compound, symmetry, system, experiment, method, DOS within ~0.2 eV of E_F [states/eV per atom], mean Fermi velocity ⟨v_F⟩ [10⁵ m/s], orientationally averaged unscreened plasma frequency [eV], intraband plasma frequency ω_p (E ∥ ab) [eV], "bare c-axis plasma frequency ω_p,c [eV]", "bulk resistivity × MFP, directional mean [10⁻¹⁶ Ω m²]"
4H-Ag, P6_3/mmc, -4.5% biaxial (0001) strain at constant perpendicular cell length, "unstrained Ag (Fm-3m): plasma energy = 9.02 eV (Drude fit to optical data), plasma energy = 9.2 eV (Drude fit with constant interband permittivity), plasma energy = 9.01 eV (Drude fit by eye to infrared optical constants)", PBEsol, 0.261, 14.05, 9.371, 9.437, 9.238, 8.009